GaAlO3 (Cm), +2.25% biaxial strain in the (001) plane, other dimensions held / mBJ / calculated minimum vertical band gap 5.031 eV [observed: GaAlO3 (alloy, R-3c): band gap = 6.45 eV (film, XPS energy-loss onset)]
ZrSi5N8 (I-4), on the lattice of GeSi5N8 / rev-vdW-DF2 / calculated minimum vertical band gap 3.642 eV
trigonal ordered Cd0.5Zn0.5O (P3m1, trigonal) / HSE03 / calculated minimum vertical band gap 0.944 eV
wurtzite magnesium oxide, +1.6% uniaxial strain along [11-20], other dimensions held / GW (G0W0@PBE) / calculated minimum vertical band gap 5.491 eV [observed: unstrained MgO (Fm-3m): band gap = 7.8 eV]
cubic perovskite lithium niobate / PBE0 / calculated minimum vertical band gap 4.659 eV [observed: LiNbO3 (R3c): smallest direct gap = 3.8 eV (single crystal, optical absorption)]
cubic Ba2BiTaO6 / DFT (PBEsol) / calculated minimum vertical band gap 2.511 eV [observed: Ba2BiTaO6 (R-3): band gap = 3.2 eV (film, 40 nm, optical absorption)]
cuprite-type silver oxide (Pn-3m, cubic) / WC (remark: doubtful: the gap is so narrow that the bands may be crossed or inverted) / calculated minimum vertical band gap 0.077 eV [observed: band gap = 1.2 eV]
monoclinic magnesium metastannate (MgSnO3) (C2/m, monoclinic) / r2SCAN+D3(BJ) / calculated minimum vertical band gap 2.682 eV
InGa2P3 (P3m1) / DFT (PBEsol) / calculated minimum vertical band gap 0.938 eV
monoclinic Sc2InGaAl2N6 (C2, monoclinic) / DFT (r2SCAN) / calculated minimum vertical band gap 2.555 eV
trigonal ScGeBi3Se7 (P3m1, trigonal), +1.8% shear strain between [0001] and [11-20] / HSEsol / calculated minimum vertical band gap 1.061 eV
cubic perovskite barium titanate, +3.38% shear strain between [001] and [110] / PBEsol0 / calculated minimum vertical band gap 3.677 eV [observed: unstrained BaTiO3 (Pm-3m): band gap = 3.41 eV (thermal gap from high-temperature equilibrium conductivity (above 600 C), conductivity minimum vs PO2)]